SnSSe (P3m1), 2D sheet, 2 ML
functional: HSE06
theoretical minimum direct energy gap: 2.022 eV

rucklidgeite (PbBi2Te4) (R-3m), sheet, 1 layer
functional: HSE06
theoretical minimum direct energy gap: 1.624 eV

ordered WSe<sub>1.5</sub>S<sub>0.5</sub> (Cm), 2D sheet, 2 ML
functional: LDA
theoretical minimum direct energy gap: 1.273 eV

gallium(II) sulfide (R-3m)
functional: LDA
theoretical minimum direct energy gap: 1.427 eV
observed: GaS (3-layer polytype, R-3m): band gap = 2.55 eV (film, room-temperature photoluminescence)

ordered Sn<sub>0.5</sub>Ge<sub>0.5</sub>Te (Cm), (010)-oriented surface, 6.4-Å-thick slab
functional: PBE
theoretical minimum direct energy gap: 0.767 eV

wurtzite GaP (P63mc), (11-20) surface, 3.8 Å film
functional: PBE+D3(BJ)
theoretical minimum direct energy gap: 1.999 eV
observed: GaP (P63mc): band gap = 2.19 eV (nanostructure, film, 10 K, photoluminescence excitation)

ordered Mg<sub>0.25</sub>Zn<sub>0.75</sub>O (P3m1), (11-20)-oriented surface, 8.1-Å-thick slab
functional: PBE+D3
theoretical minimum direct energy gap: 1.674 eV
observed: Mg0.25Zn0.75O (alloy, wurtzite, P63mc): band gap = 3.8 eV (film, 300 K, optical absorption)

sodium oxide (Fm-3m), (111)-oriented surface, 19.2-Å-thick slab
functional: WC
theoretical minimum direct energy gap: 1.798 eV

lithium aluminum oxide (P4<sub>1</sub>2<sub>1</sub>2), (001)-oriented surface, 6.3-Å-thick slab
functional: HSE06@PBE
theoretical minimum direct energy gap: 5.519 eV

ordered Mg<sub>0.5</sub>Cd<sub>0.5</sub>Cl<sub>2</sub> (P2/c), 2D sheet, 2 ML
functional: PBE0@PBE
theoretical minimum direct energy gap: 6.335 eV

ordered GaSe<sub>0.5</sub>S<sub>0.5</sub> (Cm), 2D sheet, 4 ML
functional: PBE0@PBE
theoretical minimum direct energy gap: 2.760 eV

ordered In<sub>0.5</sub>Ga<sub>0.5</sub>S (R3m), 2D sheet, 2 ML
functional: LDA
theoretical minimum direct energy gap: 1.339 eV

orthorhombic magnesium silicon nitride
functional: r2SCAN
theoretical minimum direct energy gap: 5.225 eV
observed: MgSiN2 (Pna21): smallest direct gap = 6.35 eV (film, optical transmittance)

SiO2, (110) film, about 12 Å thick
functional: HSE06@PBE
theoretical minimum direct energy gap: 5.645 eV

ordered PbSe<sub>0.8</sub>Te<sub>0.2</sub> (C2/m)
functional: HSE06@PBE
theoretical minimum direct energy gap: 0.661 eV

AgLi<sub>2</sub>Br<sub>3</sub> (C2/m), (010)-oriented surface, 6.0-Å-thick slab
functional: PBE+D3
theoretical minimum direct energy gap: 2.740 eV

KO4I (I41/a), (001) surface, 9.7 Å film
functional: PBE0@PBE
theoretical minimum direct energy gap: 5.376 eV

SnPbO<sub>2</sub> (P4/nmm)
functional: PBE0@PBE
theoretical minimum direct energy gap: 3.039 eV

ZrSSe (P3m1), sheet, 2 layers
functional: rev-vdW-DF2
theoretical minimum direct energy gap: 1.157 eV

SnSb<sub>2</sub>Te<sub>4</sub> (R-3m), 2D sheet, 1 ML
functional: HSE06
theoretical minimum direct energy gap: 1.003 eV

AlBN<sub>2</sub>, (11-20)-oriented slab, ~8 Å slab cut parallel to {110} of the cubic parent structure, with Sb occupying the outermost Al sites
functional: PBE
theoretical minimum direct energy gap: 2.561 eV

InP, (110) film, about 8 Å thick, with N for the outermost P
functional: PBE0@PBE
theoretical minimum direct energy gap: 0.896 eV

ZrPI (P3m1), 2D sheet, 2 ML
functional: HSE06
theoretical minimum direct energy gap: 1.363 eV

YScN2 (P4/mmm), (110) surface, 14.2 Å film
functional: PBE
remark: doubtful: the gap is so narrow that the bands may be crossed or inverted
theoretical minimum direct energy gap: 0.078 eV